Computed values

r2SCAN meta-GGA gives YPdTl (P31m) an a-axis lattice constant of 7.819 angstrom and a lattice constant c of 3.762 angstrom.

HSE06 hybrid DFT predicts that La<sub>2</sub>CrO<sub>6</sub> (C2/c) has an a-axis lattice constant of 14.48 angstrom, a b lattice parameter of 4.390 angstrom and a lattice constant c of 8.445 angstrom. Measurements on it find a = 14.319, b = 4.401, c = 8.482 Å (powder XRD, on the paper's own axes).

r2SCAN meta-GGA predicts that Na substituting for Si in Zr2Si (I4/mcm) (6.25% Na) has an a-axis lattice constant of 6.636 angstrom, a lattice constant c of 5.340 angstrom, an average of the 10 shortest interatomic distances from the doping site of 2.891 angstrom and a relative change in mean atomic volume of 1.032 %.

r2SCAN meta-GGA gives Zr replacing Hf (next to 10 Hf and 2 Si) in Hf<sub>8</sub>Si (I4/mmm) (sublattice concentration 1/24) an a-axis lattice constant of 9.395 angstrom, a lattice constant c of 4.268 angstrom, an average of the 12 shortest interatomic distances from the doping site of 3.097 angstrom and a relative change in mean atomic volume of 0.148 %.

DFT (PBEsol) predicts that rhombohedral BiAlO<sub>3</sub> has an a-axis lattice constant of 5.362 angstrom, a lattice constant c of 13.25 angstrom, a crystallographic density D<sub>x</sub> of 8.575 g/cc, an average nearest-neighbour interatomic distance of 1.974 angstrom and an average distance between Al and its 6 nearest neighbours of 1.923 angstrom. As measured, BiAlO3 (R3c) has a = 5.375, c = 13.393 Å (trigonal) and a density of 8.201 g/cm³ (perovskite, from unit-cell volume).

r2SCAN meta-GGA predicts that Zr3Pt2PdZn3 (P31m) has an a-axis lattice constant of 7.179 angstrom and a lattice constant c of 3.497 angstrom.

r2SCAN meta-GGA gives MgZn<sub>3</sub>Sn<sub>2</sub>O<sub>8</sub> (C2/m) an a-axis lattice constant of 10.50 angstrom, a b lattice parameter of 6.232 angstrom and a lattice constant c of 5.997 angstrom.

r2SCAN meta-GGA predicts that Ta2NiAl3 (R-3m) has an a-axis lattice constant of 5.077 angstrom, a lattice constant c of 11.78 angstrom, a crystallographic density D<sub>x</sub> of 9.502 g/cc, an average nearest-neighbour interatomic distance of 2.594 angstrom and an average distance between Ni and its 6 nearest neighbours of 2.450 angstrom.

r2SCAN meta-GGA predicts that Au substituting for Ag (14-fold site) in Ag4Zn3 (P6/mmm) (25% Au) (remark: doubtful: the cells may differ in a second way, such as a distortion that only some of them made, so their differences needn't come from the stated change) has an a-axis lattice constant of 4.941 angstrom, a lattice constant c of 5.378 angstrom, an average of the 14 shortest interatomic distances from the doping site of 2.940 angstrom and a relative change in mean atomic volume of 0.721 %.

DFT (PBEsol) predicts that a (11-20)-cut slab of barium hexafluoronickelate(IV) (thickness: approx. 11 Å) has an a-axis lattice constant of 4.811 angstrom, a b lattice parameter of 6.249 angstrom, an average nearest-neighbour interatomic distance of 1.902 angstrom and a distance between the outermost atomic planes of 9.811 angstrom.

r2SCAN meta-GGA gives C replacing P in Ga<sub>4</sub>Al<sub>2</sub>N<sub>5</sub>P (Cm) (sublattice concentration 1/6) an a-axis lattice constant of 12.10 angstrom, a b lattice parameter of 3.226 angstrom, a lattice constant c of 7.754 angstrom, an average of the 4 shortest interatomic distances from the doping site of 1.935 angstrom and a relative change in mean atomic volume of -1.730 %.

r2SCAN meta-GGA predicts that Al replacing Si (5-fold site) in La<sub>2</sub>AuCu<sub>4</sub>Si<sub>3</sub> (C222) (sublattice concentration 1/9) has an a-axis lattice constant of 6.000 angstrom, a b lattice parameter of 5.989 angstrom, a lattice constant c of 9.912 angstrom, an average of the 5 shortest interatomic distances from the doping site of 2.517 angstrom and a relative change in mean atomic volume of 0.813 %.

r²SCAN+D3(BJ) predicts that Br substituting for Te (next to 1 Ti and 2 Zr) in HfZr2TiTe8 (P2/m) (1 in 16) has an a-axis lattice constant of 6.717 angstrom, a b lattice parameter of 7.844 angstrom, a lattice constant c of 6.803 angstrom, an average of the 3 shortest interatomic distances from the doping site of 2.842 angstrom and a relative change in mean atomic volume of 0.053 %.

r2SCAN meta-GGA gives Si replacing N in rock-salt yttrium nitride (sublattice concentration 1/27) an a-axis lattice constant of 4.933 angstrom, an average of the 6 shortest interatomic distances from the doping site of 2.640 angstrom and a relative change in mean atomic volume of 2.319 %.

r2SCAN meta-GGA predicts that La<sub>4</sub>CSe<sub>3</sub> (P2/c) has an a-axis lattice constant of 7.421 angstrom, a b lattice parameter of 8.504 angstrom, a lattice constant c of 7.223 angstrom, a crystallographic density D<sub>x</sub> of 6.214 g/cc, an average nearest-neighbour interatomic distance of 2.811 angstrom and an angle between the a and c axes of the conventional cell of 109.4 deg.

HSE06 hybrid DFT gives Br replacing O (site 3 of 3) in β-lithium phosphate (sublattice concentration 1/16) an a-axis lattice constant of 6.245 angstrom, a b lattice parameter of 5.205 angstrom, a lattice constant c of 5.132 angstrom, a mean separation between the doped site and its nearest neighbour (NN) of 2.260 angstrom and a relative change in mean atomic volume of 8.353 %.

HSE06 hybrid DFT gives Pb substituting for Ag in Ag3TaSSe3 (R3m) (1 in 12) an a-axis lattice constant of 9.068 angstrom, a lattice constant c of 10.91 angstrom, an average of the 4 shortest interatomic distances from the doping site of 2.994 angstrom and a relative change in mean atomic volume of 2.505 %.

r2SCAN meta-GGA gives Mn replacing Fe in FeNi<sub>5</sub>P (P4/mmm) (sublattice concentration 1/4) an a-axis lattice constant of 3.565 angstrom, a lattice constant c of 6.193 angstrom, an average of the 12 shortest interatomic distances from the doping site of 2.538 angstrom and a relative change in mean atomic volume of 0.373 %.

DFT (PBEsol) gives V substituting for Mn (next to 12 Mn) in Mn7Fe (Fm-3m) (1 in 28) an a-axis lattice constant of 6.935 angstrom, an average of the 12 shortest interatomic distances from the doping site of 2.506 angstrom and a relative change in mean atomic volume of 0.748 %.

r2SCAN meta-GGA gives LaYAgZn (P4mm) an a-axis lattice constant of 3.667 angstrom and a lattice constant c of 7.446 angstrom.

DFT (PBEsol) gives NiAs-type magnesium telluride (P6<sub>3</sub>/mmc) an a-axis lattice constant of 4.179 angstrom and a lattice constant c of 6.814 angstrom.

r2SCAN meta-GGA predicts that Ta<sub>8</sub>Mo (I4/mmm) has an a-axis lattice constant of 9.871 angstrom, a lattice constant c of 3.277 angstrom, a crystallographic density D<sub>x</sub> of 16.05 g/cc, an average nearest-neighbour interatomic distance of 2.812 angstrom and a shortest interatomic distance of 2.799 angstrom.

r2SCAN meta-GGA predicts that ScHfPd<sub>6</sub> (P4/mmm) has an a-axis lattice constant of 3.972 angstrom and a lattice constant c of 7.967 angstrom.

r2SCAN meta-GGA predicts that Ir replacing In in β-W-type Nb<sub>3</sub>In (sublattice concentration 1/8) has an a-axis lattice constant of 5.286 angstrom, an average of the 12 shortest interatomic distances from the doping site of 2.893 angstrom and a relative change in mean atomic volume of -1.165 %.